Calculations on HfTiC2 [Pmmn] with PBEsol yield an electronic density of states near the Fermi level (within about 0.2 eV) of 0.148 states/eV per atom.
Calculations on TiMoSi2 [P21/m] (-3.6% uniaxial strain along [001], other dimensions held) with PBE yield a calculated band gap of 0.00 eV.
With PBE, we obtain for Fe2SeTe [P-6m2] (remark: doubtful) a c-axis lattice parameter of 5.100 angstrom.
With PET-OMAD-S (machine-learned potential), we obtain for WTiO4 [Cmmm] (+0.75% biaxial strain in the (001) plane) a volume per atom of 10.8 Å³/atom.
Calculations on trigonal Ge₂Sc₂Te₅ [P3̄m1] (+2.4% biaxial strain in the (0001) plane) with rVV10 (remark: without LO-TO splitting) yield a highest Γ-point phonon frequency of 213 cm-1.
With PBE, we obtain for monoclinic Co₂PdNiGe₄ [Pm] an electronic density of states near the Fermi level (within about 0.2 eV) of 0.319 states/eV per atom.
Calculations on rhombohedral Al₂NP [R3m] with LAK (remark: doubtful: it includes the strain energy of another functional's geometry) yield a formation energy from the elements of -0.78 eV/atom.
Calculations on LuYAl2O6 [Imm2] with r2SCAN+D3(BJ) yield a conduction-band effective mass of 0.80 m0.
Calculations on vacancy-ordered double perovskite Rb₂SnCl₆ with PBE (remark: doubtful) yield a directionally averaged hole effective mass (harmonic mean) of 1.839 m0.
Calculations on cubic perovskite SrNbO₃ (-1.5% uniaxial strain along [110]) with PBE yield a volume per atom of 13.3 Å³/atom. In experiments on unstrained SrNbO3 (Pnma), the volume is 13.07 Å³/atom (diffraction).
Calculations on rhombohedral InGa₂AlS₆ [R3] with MACE-MPA-0 (machine-learned potential) yield a bulk modulus B of 78 GPa.
With PBEsol, we obtain for cubic perovskite SrTiO₃ a volume per atom of 11.8 Å³/atom. In experiments on it, the volume is 11.91 Å³/atom (diffraction).